compound  symmetry  case  theory  remark  result  expt.
NbIr  P4/mmm  -1.6% biaxial strain in the (110) plane  r2SCAN meta-GGA  without LO-TO splitting  maximum zone-center phonon frequency (no LO-TO splitting) 212 cm^-1  -
NbNi5  Cmmm  -  r2SCAN meta-GGA  -  formation energy -0.15 eV atom⁻¹  -
AgCu2VSe4  P-42m, #111  -  r2SCAN meta-GGA  -  lowest optical-branch frequency at the BZ center (negative for an imaginary mode) 53.47 cm^-1; mean κ_lat (T = 300 K) 3.558 W/m-K; lattice thermal conductivity perpendicular to the c axis at 300 K 4.021 W/m-K; c-axis κ_lat at 300 K 2.630 W/m-K; orientation-averaged phonon thermal conductivity at 300 K for isotopically pure material 3.584 W/m-K  -
BeCd2O3  Imm2, #44  -  vdW-DF3-opt2  -  mean atomic volume 12.5 Å3/atom  -
sodium tetrafluoroaurate  I4/mcm, #140  -  r2SCAN meta-GGA  -  highest Γ-point phonon frequency of the simulation cell 579.6 cm^-1  -
GeSi5C6  P31m  -  GW (G₀W₀@r2SCAN)  -  calculated min. direct gap 3.216 eV  -
GaAl2P2As  P3m1, #156  -  DFT (PBEsol)  -  calculated min. direct gap 1.512 eV  -
Cd2BiSbO6  R-3, #148  -  PBEsol+U+D3(BJ)  -  mean atomic volume 13.4 Å3/atom  -
ordered Mo1.5W0.5N  Pmm2, #25  uniaxial [001] strain of +2%, laterally clamped  HSE06 hybrid DFT  -  lowest optical-branch frequency at the BZ center (negative for an imaginary mode) 128.8 cm^-1  -
TaNi2Al  Fm-3m, #225  using the HfNi2Al cell parameters  DFT-LDA  -  density of states N(E) averaged over approximately E_F ± 0.2 eV 0.619 states/eV per atom; average Fermi velocity 3.415 10⁵ m/s; maximum spin magnetic moment on a single atom 0.000 μB  -
NaCl-type cesium iodide  -  -  MS0  -  mean atomic volume 59.8 Å3/atom  CsI (Pm-3m): volume 47.62 Å³/atom (diffraction)
Nb2TaMo4  R3m, #160  -  DFT (PBEsol)  -  density of states N(E) averaged over approximately E_F ± 0.2 eV 0.514 states/eV per atom; G_H 94.94 GPa; E_Hill 251.9 GPa; C11 363.1 GPa; C12 173.4 GPa; C13 193.3 GPa  -